Simulation summary

compound	symmetry	theory	remark	net spin moment [μ_B/atom]	lab value
PdB3	P4/mmm	r2SCAN	-	0.00	-
LuSc3O6	R-3m	r2SCAN	-	0.00	-
FeCoGe2	R-3m	r2SCAN	the magnetic order is undecided	0.99	-
Zn2Ni2O5	C2/m	r2SCAN+U	the magnetic order is undecided	0.22	-
MgFe4O5	P-1	r2SCAN+U	-	0.00	-
SmCr2Si2	P4/mmm	r2SCAN	4f moments left out	0.00	-
La3CuO5	P1	r2SCAN	-	0.00	-
Bi2Ge3Te6	R3m	optB86b-vdW	-	0.00	-
MoF4	R-3	r2SCAN+U+rVV10	-	0.00	-
YTiO3	R-3	r2SCAN+U	-	0.00	YTiO3 (orthorhombic GdFeO3-type perovskite, Pnma): saturation moment per atom 0.168 μB (single crystal, 5 K, SQUID magnetometry)
Pb6CuTi5O17	P4mm	r2SCAN+rVV10	-	0.00	-
Sc2Pt3Si2	Pbam	r2SCAN	-	0.00	-
Bi4MnFe3O12	Cc	r2SCAN	-	0.00	-
Ac2Fe2GeSi3	Amm2	r2SCAN	-	0.00	-
Ca4NiO5	Pmc21	HSE06	the magnetic order is undecided	0.00	-
Sc5CS4	C2/m	r2SCAN	-	0.00	-
Pb2TiO5	Aea2	r2SCAN+rVV10	-	0.00	-
SrTaCu2As3	C2	r2SCAN	-	0.00	-
GaCrMoTe4	P21/m	r2SCAN+rVV10	the magnetic order is undecided	0.46	-
ScCo3B2	P6/mmm	r2SCAN	-	0.00	-
GaHfN	Pma2	r2SCAN	-	0.00	-
Au2RuMoO6	Pm	r2SCAN	the magnetic order is undecided	0.06	-
CaMgRh2O5	Pbam	r2SCAN	-	0.00	-
SrLa2MnO6	P-1	r2SCAN+U	-	0.00	-
LaCoGa6	P4/mmm	r2SCAN	-	0.00	-
ZrGe7	R-3m	r2SCAN	-	0.00	-
V3In2Sn5	Pmc21	r2SCAN	-	0.00	-
TiRu2	Cmcm	r2SCAN	-	0.00	-
MgScSbO5	Cmc21	r2SCAN	-	0.00	-
Ba3B2Te6	R-3c	r2SCAN	-	0.00	-
SrI2	P42/nmc	r2SCAN	-	0.00	-
Mn2Sc2S5	Cm	r2SCAN+rVV10	-	0.00	-